First-principles data

LaYCuZn in P4mm, no. 99
functional: N12
density of states within about 0.2 eV of the Fermi level: 0.987 states/eV per atom
mean Fermi velocity: 2.929 10⁵ m/s
shear modulus (Hill average): 27.65 GPa
Young's modulus (Hill average): 71.68 GPa
elastic constant C11: 83.12 GPa
elastic constant C12: 44.57 GPa

CsLiZnS2 in C2/c, no. 15
functional: mBEEF
electron effective mass: 0.34 m_e

CV2 in P-3m1, no. 164
functional: PET-MAD-S 1.6 (machine-learned potential)
volume: 11 Å³/atom
expt.: CV2 (Pbcn): volume = 10.99 Å³/atom (diffraction)

TaNi2Al in Fm-3m
functional: GGA-PBEsol
volume: 13 Å³/atom

Ba4Mg2CuAuSn4 in Imm2, no. 44
functional: GGA-PBEsol
density of states within about 0.4 eV of the Fermi level: 0.776 states/eV per atom

In3AlSb4 in Pm, no. 6
functional: GGA-PBEsol
remark: without LO-TO splitting
highest zone-center phonon: 295 cm-1

Ca2Cd3Se4Te in Cm, no. 8, +2.25% [100] uniaxial strain
functional: r²SCAN+D3(BJ)
calculated smallest direct gap: 1.625 eV

Mg3TaNb2N6 in C2/m, no. 12
functional: PET-OMat-S (machine-learned potential)
shear modulus (Hill average): 129.8 GPa
Young's modulus (Hill average): 322.0 GPa
highest zone-centre vibration of the computed cell: 647.1 cm⁻¹
energy of mixing from MgTaN2 and MgNbN2 in the R-3m structure: -6.050 meV/atom
Poisson's ratio (Hill average): 0.241
longitudinal speed of sound in a polycrystal: 7.476 km/s

YCuS2 in P2/m
functional: r2SCAN meta-GGA
static dielectric constant: 14

CaLa2Zn in P4mm, no. 99
functional: HISS
calculated band gap: 0.0 eV

TiTaCu2 in Fm-3m, no. 225
functional: GGA-PBEsol
remark: without LO-TO splitting
highest zone-center phonon: 237 cm-1

Ga5P2As2Sb in R3m, no. 160, at the lattice parameters of In5P2As2Sb
functional: HISS
calculated band gap: 0.0 eV

zinc-blende mercuric sulfide, ε_biax = +1% in the (001) plane
functional: r2SCAN meta-GGA
lowest optical phonon at the zone centre (negative if imaginary): 150.2 cm⁻¹

Hf2B3C in Imm2, no. 44
functional: PET-OMAD-S (machine-learned potential)
formation energy: -0.8 eV/atom

Tl2TeSeO6F2 in Pm
functional: GGA-PBEsol
hole mass (harmonic mean over directions): 1.353 m_e
highest zone-centre vibration of the computed cell: 783.0 cm⁻¹

Bi3GaP4 in Pm, on the lattice of In3GaP4
functional: GGA-PBEsol
density of states within about 0.2 eV of the Fermi level: 0.350 states/eV per atom

SrPtGa in P-6m2
functional: WC
formation energy: -0.8 eV/atom

Sn2Si2CGe3 in Cm
functional: HSE06 hybrid DFT
calculated band gap: 0.0 eV

NaLi2Fe3O6 in C2/m
functional: HSE06 hybrid DFT
volume: 10 Å³/atom

In2GaBi3 in Cm, no. 8
functional: r2SCAN meta-GGA
calculated band gap: 0.0 eV

HfAuCu4 in F-43m
functional: WC
density of states within about 0.2 eV of the Fermi level: 0.524 states/eV per atom

LaCoNiGa5 in Imm2, no. 44
functional: SevenNet-l3i5 (machine-learned potential)
transverse speed of sound in a polycrystal: 1.860 km/s
elastic Debye temperature: 242.4 K

CaNiZn in Imma, no. 74
functional: HSE06 hybrid DFT
remark: doubtful: it includes the strain energy of another functional's geometry
formation energy: -0.1 eV/atom

Sc3Te2Se in P-3m1, no. 164, -1.5% [0001] uniaxial strain
functional: HSE06 hybrid DFT
density of states within about 0.2 eV of the Fermi level: 0.562 states/eV per atom
energy relative to the unstrained cell: 1.029 meV/atom
uniaxial stress, positive in tension: -0.956 GPa